Simulation summary

At the AM05 level, Fr2Ga2As2O (space group C2/m) shows a calculated VBM–CBM gap of 0.8 eV.
At the DFT (r2SCAN) level, AlNaSe$_2$ (space group C2/c, No. 15) (+0.8% isotropic strain within the (001) plane) shows a calculated VBM–CBM gap of 3.3 eV.
According to WC, Ta$_6$CN$_2$ (space group P$\bar{3}$1m, No. 162) has a calculated VBM–CBM gap of 0.0 eV.
According to DFT (r2SCAN), ordered Ge$_{0.25}$Si$_{0.75}$ (space group Cm, No. 8) has a calculated VBM–CBM gap of 0.7 eV.
According to DFT (LDA), AgAuCuVTe4 (space group P222) has a calculated VBM–CBM gap of 0.3 eV.
At the M06-SX level, SnPb3Se2Te2 (space group Fmm2) shows a calculated VBM–CBM gap of 0.5 eV.
In experiments on unstrained Si (BC8, Ia-3), the band gap is 0.03 eV (direct). At the DFT (r2SCAN) level, Si (space group Ia-3) (+0.5% biaxial strain in the (111) plane) shows a calculated VBM–CBM gap of 0.0 eV.
According to DFT (LDA), Ni$_4$PtZr (space group F$\bar{4}$3m, No. 216) (at p = 2.5 GPa) has a calculated VBM–CBM gap of 0.0 eV.
At the hybrid DFT (HSE06) level, ordered ZnGeP$_{1.5}$Sb$_{0.5}$ (space group C2, No. 5) (-3.6% uniaxial strain parallel to [010]) shows a calculated VBM–CBM gap of 1.3 eV.
When HfGe (Pnma) is measured, the band gap is 0 eV (metallic, no gap). According to TM, HfGe (space group Fm-3m) has a calculated VBM–CBM gap of 0.0 eV.
In the lab, MgNb2O6 (Pbcn) shows an optical gap of 4.2 eV (single crystal, 15 K, optical absorption edge). According to DFT (r2SCAN), MgNb2O6 (space group P21/c) has a calculated VBM–CBM gap of 3.5 eV.
At the DFT (r2SCAN) level, Ag2CdSnS2Se2 (space group Fmm2) shows a calculated VBM–CBM gap of 0.3 eV.